Simulation summary

Within MACE-MPA-0 (machine-learned potential), tetragonal GdMnTiSn2 (I-4m2, no. 119) (remark: not the ground state) is found to have a bulk modulus K of 70 GPa. Within SevenNet-0+D3(BJ) (machine-learned potential), BaSrCuAsO (Cm) is found to have a bulk modulus K of 46 GPa. Within DFT-r2SCAN, hexagonal CrN2 (P-6m2, no. 187) is found to have a bulk modulus K of 352 GPa. In the lab, CrN2 (P63/mmc) shows a bulk modulus of 286 GPa (in situ high-pressure X-ray diffraction). Within MACE-MPA-0 (machine-learned potential), TaCoGe (P4222) is found to have a bulk modulus K of 158 GPa. AuScO2 (R-3m) was studied in SevenNet-l3i5 (machine-learned potential), where its bulk modulus K equals 132 GPa. monoclinic CoPt4Ni3Si4 (Pm, no. 6) was studied in SevenNet-0 (machine-learned potential), where its bulk modulus K equals 210 GPa. B2 RhMn was studied in DFT-r2SCAN, where its bulk modulus K equals 182 GPa. orthorhombic Ba2CuAsBi (Cmc21, no. 36) was studied in MACE-MPA-0 (machine-learned potential), where its bulk modulus K equals 30 GPa.